- AlRu₂Sc₂ [Immm]: MACE-MPA-0 (machine-learned potential) polycrystalline shear modulus in the Voigt-Reuss-Hill approximation 34.10 GPa, VRH-averaged elastic modulus E 93.86 GPa, ν_VRH 0.376, longitudinal sound velocity vl (polycrystalline) 5.342 km/s, shear sound speed (polycrystalline) 2.380 km/s, Debye temperature ΘD from the average sound velocity 307.4 K
- H₃Na₂Rb [Immm], +0.75% uniaxial strain along [001]: HSE06 lowest zone-center optical phonon frequency (negative if imaginary) 72.98 cm^-1
- Al₃InP₂Sb₂ [Cm], -2% biaxial strain in the (001) plane: HSE06 calculated lowest direct band-gap energy E_dir 1.626 eV, E_strained − E_unstrained 7.861 meV per atom, avg. in-plane stress (+ = tension) -2.486 GPa
- pyrite-type SnO2 [Pa-3], +0.75% shear strain between [110] and [001]: rigid-ion Morse (force field) (remark: without LO-TO splitting) highest-frequency Γ mode without LO–TO splitting 775 cm^-1; vs measured: unstrained SnO2 (P42/mnm): highest zone-centre phonon = 781 cm⁻¹ (Raman)
- AlB₄N₃P₂ [R3m]: TASK electron effective mass 0.42 m_e
- GeSi₇VW₃ [P4mm]: r2SCAN phonon-limited in-plane resistivity ρab at 300 K 19.48 micro-ohm cm, phonon-limited electrical resistivity ρc at 300 K 49.82 micro-ohm cm, electron-phonon mass enhancement parameter λ 0.191, electron mean free path (EMFP) at 300 K 15.93 nm
- In₄LiPd₂Sr [Immm]: r2SCAN D(E) averaged from about 0.2 eV below to about 0.2 eV above EF 0.405 states/eV per atom
- AuPt [P3̄m1]: WC D(E) averaged from about 0.2 eV below to about 0.2 eV above EF 0.952 states/eV per atom, mean carrier speed at the Fermi energy 4.348 10⁵ m/s
- MgO₃Zn₂ [P3m1]: HSE06 calculated lowest direct band-gap energy E_dir 2.837 eV; vs measured: MgO3Zn2 (alloy, P63mc): band gap = 3.99 eV (film, optical transmission)
- Ge6SSe4Te [P3m1]: PBEsol lattice parameter along the a axis 3.936 angstrom, c 19.83 angstrom, mass per unit volume 5.688 g/cm3, mean nearest-neighbour (NN) spacing 2.672 angstrom
- CaO₄Sc₂ [Fd3̄m]: MACE-MPA-0+D3(BJ) (machine-learned potential) formation enthalpy -3.62 eV atom⁻¹
- AlNbO₄ [F4̄3m]: HSE06 electron effective mass 0.69 m_e
- TiMoCN [R-3m]: PET-OMAD-S (machine-learned potential) bulk modulus 262 GPa
- AlSb [P6₃/mmc], +2% biaxial strain in the (0001) plane, other dimensions held: HSEsol D(E) averaged from about 0.2 eV below to about 0.2 eV above EF 0.283 states/eV per atom, mean carrier speed at the Fermi energy 8.738 10⁵ m/s, avg. in-plane stress (+ = tension) 3.004 GPa
- Be₂HgS₄Zn [P3m1]: HSE06 calculated band-gap energy 2.09 eV
- Al₃AuRu₂ [P4/mmm]: PBEsol (remark: without LO-TO splitting) highest-frequency Γ mode without LO–TO splitting 419 cm^-1
- AlPOSe3 [P1]: DD-r²SCANH calculated band-gap energy 3.62 eV
- AgGa₃Rh₂ [P4/mmm]: HSE06 (remark: doubtful: it relaxed to a cell whose proportions differ from the given one's by over 8%) lowest zone-center optical phonon frequency (negative if imaginary) 30.89 cm^-1
- alpha-AuTi: PBEsol phonon-limited in-plane resistivity ρab at 300 K 12.46 micro-ohm cm, phonon-limited electrical resistivity ρc at 300 K 29.75 micro-ohm cm, electron-phonon mass enhancement parameter λ 0.229, electron mean free path (EMFP) at 300 K 9.147 nm
- Na4CdN2 [R-3m]: PBEsol calculated band-gap energy 0.23 eV
- AsGa₄P₂Sb [P3m1]: r2SCAN formation enthalpy -0.36 eV atom⁻¹
- PoSe2 [C2/m]: r²SCAN+D3(BJ) formation enthalpy -0.06 eV atom⁻¹
- C₄GePb₅ [I4̄]: PBEsol formation enthalpy 1.29 eV atom⁻¹
- half-Heusler GePdTi: revPBE0 average volume per atom 17.3 Å^3/atom; vs measured: GePdTi (P-62m): volume = 15.52 Å³/atom (293 K, diffraction)